DFT results

DFT-PBE predicts that SnInNaS4 (P2/m) has a magnetic moment of 0.00 μB/atom. r2SCANh predicts that PtGeSe (Pca2_1) has a formation energy of -0.66 eV/atom. r2SCAN+D3 predicts that LuO(NO3) (Aem2) has a magnetic moment of 0.00 μB/atom. PBE0 predicts that TlNaRb2F6 (Fm-3m) has a volume of 17.5 Å³/atom. DFT (r2SCAN) gives Ni2LiN (P4/mbm) (remark: the magnetic order is undecided) a magnetic moment of 0.00 μB/atom. DFT-PBE predicts that MgSc3N3 (Pm-3m) has a theoretical band gap of 0.00 eV. DFT (r2SCAN) predicts that Ti3Ni (Pm-3n) has a magnetic moment of 0.00 μB/atom. PBEsol+DMFT at 600 K with a fixed double counting predicts that Fe4TiSc (F-43m) (double counting: fixed, kelvin: 600) has a magnetic ions' share of the states at the poorer edge of the gap by DMFT, taken as 0 if there is no gap or a wide band sets it of 0.0 %. r2SCAN+rVV10 gives Cs3Sb2I3Br6 (P3m1) a volume of 39.6 Å³/atom. the RPA on the volume (on PBEsol's orbitals) predicts that Zn4HgS5 (I-4) has a volume by the RPA of 20.71 Å³ per atom. DFT-PBE gives V5SiB2 (I4/mcm) a shear modulus of 172 GPa and a Young's modulus of 411 GPa. DFT-PBE gives RbHoO2 (R-3m) a volume of 17.3 Å³/atom. As measured, it has a volume of 16.76 Å³/atom (diffraction). HSEsol predicts that Zn3K2Te4 (C222) has a volume of 30.4 Å³/atom. DFT-PBE predicts that CaAs2O6 (P-31m) has a volume of 11.9 Å³/atom. DFT (r2SCAN) predicts that Be2LaC2 (P4/mbm) has a volume of 13.1 Å³/atom. PBE0 predicts that rubidium tetrafluoroaurate(III) (RbAuF4) (I4/mcm) has a theoretical band gap of 5.66 eV. DFT-PBE predicts that Al3LaCa2 (Cmcm) has a density of 2.93 g/cm³, an energy above competing phases of 65 meV/atom, a cohesive energy of 3.33 eV/atom and a states at Fermi level of 0.64 per eV per atom. DFT (r2SCAN) predicts that IrMgO4 (I4_1md) has a largest atomic moment of 0.85 μB, a magnetisation of 0.00 T, a size of the spin polarisation at Fermi level of 0.0 % and a lead of parallel spins over the best other order of -129.3 meV per magnetic atom. DFT (r2SCAN) gives Os2Re3V3B4 (P1) (NM calculation) a formation energy of -0.47 eV/atom. r2SCAN+rVV10 predicts that MgFeRu4Sb2 (I41/amd) has a largest atomic moment of 3.30 μB, a magnetisation of 0.40 T, a size of the spin polarisation at Fermi level of 49 % and a lead of parallel spins over the best other order of 66 meV per magnetic atom. DFT-PBE predicts that RbPbLuF6 (P-1) (no spin) has a density of 6.61 g/cm³ and a cohesive energy of 4.83 eV/atom. a learned potential, on a structure that the potential relaxed and DFT didn't predicts that Ru8Cs3P9 (P-3m1) has a volume by a learned potential, on a structure that it relaxed and DFT didn't of 20.21 Å³ per atom, a formation energy by a learned potential, on a structure that it relaxed and DFT didn't of -0.286 eV per atom and an energy above rivals by a learned potential, on a structure that it relaxed and DFT didn't of 334 meV per atom. r2SCAN, fully quasi-harmonic predicts that cubic AlLiK2F6 (Fm-3m) has a mean linear thermal expansion at 300 K in the full quasi-harmonic approximation by r2SCAN of 41.4 10⁻⁶/K. r2SCAN+U predicts that Fe2Ni3GeO8 (R3m) has a largest atomic moment of 3.94 μB, a magnetisation of 0.49 T and a lead of parallel spins over the best other order of -128 meV per magnetic atom. r2SCAN+U gives CoNiAc2O6 (Fm-3m) a volume of 11.9 Å³/atom. DFT (r2SCAN) predicts that AlYC (P4/nmm) has a bulk modulus of 106 GPa. DFT (r2SCAN) predicts that Th2SrRa3O8 (Cm) has a density of 7.95 g/cm³, an energy above competing phases of 56 meV/atom and a cohesive energy of 6.19 eV/atom. a learned potential, on a structure that the potential relaxed and DFT didn't gives NiAg2LiSbO5 (C2/m) a volume by a learned potential, on a structure that it relaxed and DFT didn't of 12.45 Å³ per atom, a formation energy by a learned potential, on a structure that it relaxed and DFT didn't of -1.263 eV per atom and an energy above rivals by a learned potential, on a structure that it relaxed and DFT didn't of 15 meV per atom. r2SCAN+U gives Fe2Na3O5 (P1) a volume of 10.8 Å³/atom. r2SCAN+D4 gives TeSe2 (P-3m1) a theoretical excess of a free layer's least direct gap over its band gap of 0.55 eV, a depth of a free layer's highest filled level below the vacuum's of 5.73 eV, a step in the vacuum level across a free layer of 0.00 eV, a theoretical excess of a free layer's band gap over the crystal's of 0.47 eV and a net moment of a free layer of 0 μB per nm². DFT (r2SCAN) predicts that AuLuO2 (R-3m) has a density of 10.64 g/cm³ and an energy above competing phases of 56 meV/atom. DFT (r2SCAN) predicts that Al5Cr3Hf4 (P-6m2) has a density of 8.35 g/cm³, an energy above competing phases of 66 meV/atom, a cohesive energy of 4.78 eV/atom and a states at Fermi level of 0.60 per eV per atom.